[DFT-r2SCAN] KZnBe3AsTe3 in P3m1, No. 156: formation enthalpy = -0.5 eV/atom
[DFT-r2SCAN] tantalum tungsten germanide Ta4WGe3 in I4/mcm, No. 140, (112) face: surface energy σ = 2.1 J/m2
[DFT-r2SCAN] MgSi5P2 in P-4m2, No. 115: mean atomic volume = 21 Å³/atom
[RPBE against the same mixture relaxed again] lutetium tungsten nitride Lu5W2N5 in I4/mmm, No. 139, compare: mixture: E_RPBE(compound) − E_RPBE(competing-phase mixture) = 74 meV/atom
[DFT-HSE06] Ba6CdNi2W3O18 in P-3m1, No. 164: computed energy gap = 4.5 eV
[DFT-r2SCAN] Y3Ni25 intermetallic in P-3m1, No. 164, (0001) face: surface energy σ = 1.9 J/m2
[r²SCAN+rVV10] ordered CdSe0.2S0.8 in R3m, No. 160, (11-20) face: ionization energy = 6.2 eV
[DFT-r2SCAN] TiFePt2 intermetallic in Pmmn, No. 59: maximum magnetic moment on an individual atom = 3.16 μ_B, saturation magnetization = 0.59 T, modulus of the electron spin polarization P(E_F) = 35 %, energy advantage of parallel spin alignment over the best alternative arrangement = 61 meV per magnetic atom
[DFT-r2SCAN] anti-CdI2-type tantalum hemicarbide: G-modulus = 149 GPa, Young's modulus of elasticity = 378 GPa
[DFT-HSE06] copper aluminum chromium sulfide CuAl2Cr3S8 in R3m, No. 160: computed energy gap = 2.1 eV
[the study of a defect in HSE06 (on r²SCAN's structures)] calcium hafnium tin oxide Ca18HfSn11O42 in P1, No. 1, interstitial H atom: E_C − E_D of interstitial hydrogen (HSE06) = 0.32 eV, HSE06 acceptor ionisation energy of the defect, measured from the top of the valence band = 4.27 eV, deepest defect level from the nearest band edge (HSE06) = 0.32 eV
[DFT-r2SCAN] Fe2NiAl3 intermetallic in P2/m, No. 10: G-modulus = 79 GPa, Young's modulus of elasticity = 198 GPa
[an optimally tuned hybrid with spin-orbit coupling] BeGeN2 in P21: computed energy gap = 5.6 eV; vs observed: BeGeN2 (Pmc21): band gap 4.9 eV (powder, diffuse reflectance)
[r²SCAN+D4] H2Si2O3 in C2: mass per unit volume = 2.07 g/cm3; vs observed: H2Si2O3 (R-3): density 1.88 g/cm³ (293 K)
[r²SCAN+rVV10] Pd43Se6 in Cmm2: mass per unit volume = 10.50 g/cm3, signed distance to the hull of all other phases (positive above) = 37 meV/atom, cohesive energy = 4.30 eV/atom, Fermi-level density of states = 1.04 per eV per atom
[r²SCAN+rVV10] Li2InGaTe4 in I-4, (100) surface: surface energy σ = 0.5 J/m2